First-principles data

Na2PdF5 [P2_1/c] by r2SCAN+rVV10 → volume 13.1 Å³ per atom
ZrRhCu2 [I4/mmm] by DFT (r2SCAN) → volume 14.4 Å³ per atom
Mn13Ge2 [P-1] by DFT (r2SCAN) → density 6.43 g/cm³, energy above competing phases 51 meV/atom, cohesive energy 3.35 eV/atom, states at Fermi level 0.52 per eV per atom
Ta2W2O11 [R-3m], Cl on O's site by the study of a defect (r2SCAN+rVV10, against HSE06's band edges, with one trapped carrier's self-interaction removed) → defect's formation energy in mid-gap, under the growth that favours it -0.61 eV
Rh2AgZn3 [Cmmm] by r2SCAN+rVV10 → elongation of the equilibrium shape 1.01, flatness of the equilibrium shape 1.06, mean surface energy of the equilibrium shape 1.953 J/m², formation energy of a 5 nm particle -0.164 eV per atom, sphericity of the equilibrium shape 0.96
MnGe [P2_13], (110)-oriented surface, slab: large by learned potential, on a structure that it relaxed and DFT didn't → adsorption energy of N by a learned potential, on a structure that it relaxed and DFT didn't -0.20 eV, adsorption energy of O by a learned potential, on a structure that it relaxed and DFT didn't -0.22 eV, adsorption energy of N less that of O by a learned potential, on a structure that it relaxed and DFT didn't 0.014 eV
Cd2FeSbO6 [R3] by r2SCAN+U → volume 12.4 Å³ per atom
Ba2IrO4 [I4/mmm] by DFT (PBEsol) → calculated band gap 0.00 eV [measured: Ba2IrO4 (I4/mmm): band gap 0.11 eV (film, 295 K, optical absorption edge)]
RuGa3 [P4_2/mnm] by DFT (r2SCAN) → net moment 0.00 μB per atom
RbPtSn2 [Cmcm], (010)-oriented surface by r2SCAN+rVV10 → surface energy 0.40 J/m²
Pr2NdSi2 [P4/mbm], (110)-oriented surface by DFT (r2SCAN) → work function 2.60 eV
LiGeSbTe3 [Cm] by r2SCAN+rVV10 → energy of formation -0.34 eV per atom
Sr3LaMg4 [P4/mmm] by DFT (r2SCAN) → shear modulus 14 GPa, Young's modulus 35 GPa
SmPt4Al6 [P-6m2], interstitial carbon atom by MS2 (remark: 4f moments left out) → binding energy of one added C atom -2.58 eV, volume that one added C atom takes up 4.7 Å³, change of the cell's net moment with one C atom added 0.00 μB
ThCu4Al8 [I4/mmm] by DFT (r2SCAN) → density 5.81 g/cm³, energy above competing phases 14 meV/atom, cohesive energy 4.17 eV/atom, states at Fermi level 0.36 per eV per atom
CaYO(BO3) [Pnma], (210)-oriented surface by DFT (r2SCAN) → surface energy 0.74 J/m²
ZrMoAl [Amm2], (302) surface by DFT (r2SCAN) → surface energy 2.20 J/m²
NaCu3Se2 [C2/m] by hybrid DFT (HSE06) → calculated band gap 0.70 eV
SrMg28CdZn2O32 [I4/mmm] by r2SCANh → net moment 0.00 μB per atom
LaCo2Ga5 [Immm] by DFT (r2SCAN) → density 7.48 g/cm³, energy above competing phases 25 meV/atom, cohesive energy 3.86 eV/atom, states at Fermi level 0.49 per eV per atom
Ag2InAlO4 [P-3m1] by DFT (r2SCAN) → electronic permittivity by r2SCAN 5.22
AgZn2BO4 [Pmn2_1] by r2SCAN+rVV10 → density 6.26 g/cm³, energy above competing phases 31 meV/atom, cohesive energy 4.71 eV/atom
RbBiO2 [C2/c] by a learned potential, on slabs that it relaxed and DFT didn't → mean surface energy of the equilibrium shape, from slabs that a learned potential relaxed and DFT didn't 0.35 J/m², share of the equilibrium shape on its main form of face, from slabs that a learned potential relaxed and DFT didn't 35 %, flatness of the equilibrium shape, from slabs that a learned potential relaxed and DFT didn't 1.33, elongation of the equilibrium shape, from slabs that a learned potential relaxed and DFT didn't 1.38, sphericity of the equilibrium shape, from slabs that a learned potential relaxed and DFT didn't 0.882
Fe2TiO5 [C2/c] by DFT (r2SCAN) → net moment 0.00 μB per atom
alpha-quartz GeO2 by derived from HSE06, and from the study of self-trapping (r2SCAN+rVV10, with the carrier's self-interaction removed), with any spin-orbit correction → calculated band gap, with any spin-orbit shift, less the depth of the self-trapped hole's level 3.33 eV
Sn3O4 [P2_1/c], molybdenum-on-tin substitution by the study of a defect (r2SCAN+rVV10, against HSE06's band edges) → defect's formation energy in mid-gap, under the growth that favours it 0.66 eV
Cr3Ni7 [C2/m], (001)-oriented surface by DFT (r2SCAN) → surface energy 2.62 J/m²
Ca3La2Ag3TiF18 [P1] by DFT (r2SCAN) (remark: the magnetic order is undecided) → largest atomic moment 0.76 μB, magnetisation 0.03 T, lead of parallel spins over the best other order 0.0 meV per magnetic atom
GaSiO3 [P1] by hybrid DFT (HSE06) → calculated band gap 4.38 eV
SrIr6Si4 [P-6m2] by DFT (r2SCAN) → mean surface energy of the equilibrium shape 1.96 J/m², flatness of the equilibrium shape 1.134, elongation of the equilibrium shape 1, sphericity of the equilibrium shape 0.95, formation energy of a 5 nm particle -0.534 eV per atom
rock-salt NdSe [Fm-3m], (100)-oriented surface by r2SCAN+rVV10 → surface energy 0.67 J/m²
K2Au3 [Immm] by DFT (r2SCAN) → density 8.24 g/cm³, energy above competing phases -32 meV/atom, cohesive energy 2.76 eV/atom, states at Fermi level 0.20 per eV per atom